First-principles data

In experiments on ZrSe2 (P-3m1), the smallest direct gap is 1.61 eV. When ZrSe2 (Fd-3m) is calculated with HSE06, the theoretical direct gap Eg^dir is 0.57 eV.
When Na5LiB6O12 (C2) is calculated with r2SCAN, the shear modulus is 22 GPa and the E is 59 GPa.
When Pr(SH)2Br (P2_1/m) is calculated with r2SCAN, the formation energy is -1.27 eV/atom.
When Ni3GaTe2 (P63/mmc) is calculated with PBEsol, the room-temperature resistivity is 22.6 μΩ cm.
When SrYNiH5 (P2_1/m) is calculated with r2SCAN, the atomic volume is 11.1 Å^3/atom.
We ran HSEsol on NaThAgAs2 (P-3m1) and found that its theoretical direct gap Eg^dir is 1.83 eV, its theoretical SOC-corrected band gap is 1.28 eV, its crystal density is 7.15 g/cm³ and its E_hull (compound itself excluded from the hull) is 52 meV atom⁻¹.
When Cs2NiSe16 (P4_2/nbc) is calculated with r2SCAN+rVV10, the atomic volume is 29.1 Å^3/atom.
When AlHfTe3 (R-3) is calculated with r2SCAN, the theoretical electronic band gap is 0.65 eV.
We ran AMSET without the carriers' screening of phonons (r2SCAN's bands fitted to HSE06's, with spin-orbit coupling) on La3Cu3Bi2Sb2 (I2_13) (temperature: 300, bands: hse06, carriers: holes, doping: 19) and found that its AMSET hole drift mobility at T = 300 K is 401 cm²/(V s), its second-best-axis μp at 300 K computed with AMSET is 401 cm²/(V s), its fraction of hole scattering due to polar phonons in the pure crystal at 300 K is 97 %, its polar optical phonon scattering rate of holes in the pure crystal at 300 K is 10.3 per ps, its hole drift mobility μ computed using AMSET at a carrier density of 10¹⁹ cm⁻³ and 300 K is 269 cm²/(V s) and its AMSET electrical conductivity at 300 K for a hole concentration of 10¹⁹ cm⁻³ is 431 S/cm.
We ran DD-r2SCANH with spin-orbit coupling on Cs2Ga2O(AsO4)2 (P-1) and found that its theoretical electronic band gap is 7.54 eV.
When a (001)-oriented TiNb4V3O10 surface (C2/c) is calculated with r2SCAN+U, the surface energy per unit area is 1.65 J/m2.
We ran r2SCANh on CsGaHf2O6 (Immm) (remark: without LO-TO splitting) and found that its highest Γ-point phonon frequency is 721 1/cm.
Experimentally, InSb (F-43m) has a cohesive energy of 523 kJ/mol, or 2.71 eV per atom (enthalpy of atomization). Experimentally, InSb (cubic, F-43m) has a density of 5.775 g/cm³ (300 K). When rock-salt InSb is calculated with r2SCAN+rVV10, the crystal density is 7.08 g/cm³, the E_hull (compound itself excluded from the hull) is 145 meV atom⁻¹, the E_coh is 2.78 eV/atom and the DOS at EF is 0.59 per eV per atom.
When Sc2Au3Al5 (Cmc2_1) is calculated with r2SCAN, the room-temperature resistivity is 26.6 μΩ cm.
Experiment gives GaN (F-43m) a density of 6.095 g/cm³ (zincblende). Experiment gives GaN (wurtzite, P63mc) a cohesive energy of 4.64 eV per atom. We ran r2SCAN on cubic GaN and found that its crystal density is 6.09 g/cm³, its E_hull (compound itself excluded from the hull) is 7 meV atom⁻¹ and its E_coh is 4.43 eV/atom.
When a (001)-oriented Hf2TiN3 surface (I4/mmm) is calculated with r2SCAN, the surface energy per unit area is 1.28 J/m2.
We ran HSE06 on Lu2IBr5 (F222) and found that its theoretical electronic band gap is 4.64 eV.
When CaMo6S8 (R-3) is calculated with PBEsol with the coupling to phonons, the Sommerfeld coefficient is 40.36 mJ/(mol K²).
We ran r2SCAN on MgHf2S4 (Fd-3m) and found that its crystal density is 5.74 g/cm³, its E_hull (compound itself excluded from the hull) is 88 meV atom⁻¹, its E_coh is 5.40 eV/atom and its DOS at EF is 0.43 per eV per atom.
We ran PBEsol against the same mixture relaxed again on Li3UF6 (Cmcm) (compare: mixture) and found that its energy above the competing phase assemblage at the GGA-PBEsol level is 37 meV atom⁻¹.
We ran r2SCAN on the (0001) surface of Cs2Sn2O3 (R-3m) (remark: may be polar) and found that its surface energy per unit area is 0.39 J/m2.
We ran r2SCAN+rVV10 on CsIn3S5 (P2_1/c) and found that its theoretical Kane energy parameter of the lowest vertical band-to-band transition is 1.49 eV.
When WSi2As2P2 (R3m) (temperature: 300) is calculated with r2SCAN+rVV10, the maximum over directions of the lattice thermal conductivity (LTC) at 300 K using r²SCAN with a dispersion correction is 112.3 W/m·K, the isotopically pure average lattice thermal conductivity at 300 K (r2SCAN, BTE) is 79.95 W/m·K, the four-phonon contribution to the total scattering rate of heat-carrying phonons at 300 K (BTE, r2SCAN) is 13.0 %, the mean free path above which phonons carry half of the heat at 300 K (Boltzmann transport, r²SCAN) is 269.3 nm, the r2SCAN-BTE κl ∥ a at 300 K is 112.31 W/m·K and the b-axis lattice thermal conductivity at 300 K from the Boltzmann transport equation with r2SCAN is 112.31 W/m·K.
We ran r2SCAN+rVV10 on Li2Sr3Ge3 (Cmcm) and found that its degree of current spin polarization (negative when minority-spin dominated) is 0.00 %, its root-mean-square band velocity at EF is 3.40 10⁵ m/s, its ωp,min over all directions is 1.17 eV, its ρ × λ is 36.8 10⁻¹⁶ Ω m², its best-axis ρλ product is 21.9 10⁻¹⁶ Ω m² and its (ρλ)_max (worst axis) is 100.7 10⁻¹⁶ Ω m².